crystal; symmetry; system; method; result; experiment
Pt2Ti2Mg; Immm; -; PET-OMat-S (machine-learned potential); "Hill-averaged shear modulus GH 41.04 GPa; Young's modulus (Voigt–Reuss–Hill average) 112.3 GPa; ν (Hill average) 0.369; speed of sound (longitudinal, polycrystalline) 4.456 km/s; speed of sound (shear waves, polycrystal) 2.032 km/s; Debye temperature from elastic constants 264.9 K"; -
KSrP; R-3m; -; PBEsol; "Hill-averaged shear modulus GH 14.13 GPa; Young's modulus (Voigt–Reuss–Hill average) 36.25 GPa; elastic constant C11 44.87 GPa; elastic constant C12 18.84 GPa; elastic constant C13 18.17 GPa"; -
Cu3Sr2Ge; R-3m; -; SevenNet-l3i5 (machine-learned potential); "Hill-averaged shear modulus GH 19.63 GPa; Young's modulus (Voigt–Reuss–Hill average) 52.00 GPa; elastic constant C11 86.22 GPa; elastic constant C12 36.40 GPa; elastic constant C13 35.16 GPa; elastic constant C33 64.16 GPa"; -
Sn2InAu; P4/mmm; -; PET-OMat-S (machine-learned potential); "Hill-averaged shear modulus GH 12.38 GPa; Young's modulus (Voigt–Reuss–Hill average) 34.49 GPa; elastic constant C11 65.75 GPa; elastic constant C12 46.64 GPa; elastic constant C13 47.22 GPa; elastic constant C33 71.58 GPa"; -
arsenopyrite (iron sulfarsenide); -; external pressure of 1.5 GPa; r²SCAN; "Hill-averaged shear modulus GH 132.9 GPa; Young's modulus (Voigt–Reuss–Hill average) 312.6 GPa; ν (Hill average) 0.176; speed of sound (longitudinal, polycrystalline) 7.267 km/s; speed of sound (shear waves, polycrystal) 4.558 km/s"; -
GaIn2BP3Sb; Amm2; -; PET-OMat-S (machine-learned potential); "Hill-averaged shear modulus GH 34.01 GPa; Young's modulus (Voigt–Reuss–Hill average) 86.99 GPa; Γ-point frequency of the computational cell's topmost phonon branch 579.9 cm⁻¹; energy relative to the composition-weighted average of In3BP3Sb and Ga3BP3Sb in their Amm2 forms 29.23 meV per atom; ν (Hill average) 0.279; hardness (Vickers, empirical estimate) 5.136 GPa"; -
rutile SnO2; P42/mnm; -; PBEsol; "Hill-averaged shear modulus GH 87.75 GPa; Young's modulus (Voigt–Reuss–Hill average) 228.2 GPa; elastic constant C11 228.7 GPa; elastic constant C12 161.3 GPa; elastic constant C13 142.8 GPa"; shear modulus = 101 GPa (single crystal, Voigt-Reuss-Hill average of ultrasonic elastic constants), Young's modulus = 230 GPa (typical, dense ceramic), C11 = 261.7 GPa (single crystal), C12 = 177.2 GPa (single crystal), C13 = 155.5 GPa (cassiterite (rutile structure), 298 K)
Sc2LiO3H; Immm; -; MACE-MPA-0 (machine-learned potential); "Hill-averaged shear modulus GH 101.6 GPa; Young's modulus (Voigt–Reuss–Hill average) 245.9 GPa; ν (Hill average) 0.210; speed of sound (longitudinal, polycrystalline) 8.368 km/s; speed of sound (shear waves, polycrystal) 5.069 km/s; Debye temperature from elastic constants 809.5 K"; -
MgB2SiO6; R-3; -; PET-MAD-S 1.6 (machine-learned potential); "Hill-averaged shear modulus GH 119.0 GPa; Young's modulus (Voigt–Reuss–Hill average) 289.6 GPa; elastic constant C11 456.8 GPa; elastic constant C12 108.3 GPa; elastic constant C13 56.99 GPa; elastic constant C33 252.3 GPa"; -
BaSr3Sn4O12; P4/mmm; -; rigid-ion Morse (force field); "Hill-averaged shear modulus GH 92.32 GPa; Young's modulus (Voigt–Reuss–Hill average) 231.0 GPa; elastic constant C11 281.7 GPa; elastic constant C12 91.97 GPa; elastic constant C13 90.90 GPa; elastic constant C33 282.1 GPa"; -
NbTi5C3; P31m; -; SevenNet-0 (machine-learned potential); "Hill-averaged shear modulus GH 62.09 GPa; Young's modulus (Voigt–Reuss–Hill average) 162.1 GPa; Γ-point frequency of the computational cell's topmost phonon branch 654.4 cm⁻¹; energy relative to the composition-weighted average of Nb2C and Ti2C in their P-3m1 forms -11.58 meV per atom; ν (Hill average) 0.305; speed of sound (longitudinal, polycrystalline) 6.613 km/s"; -
half-Heusler IrNbGe; F-43m; -; PBEsol; "Hill-averaged shear modulus GH 80.22 GPa; Young's modulus (Voigt–Reuss–Hill average) 213.3 GPa; elastic constant C11 288.3 GPa; elastic constant C12 168.4 GPa; elastic constant C44 97.50 GPa"; -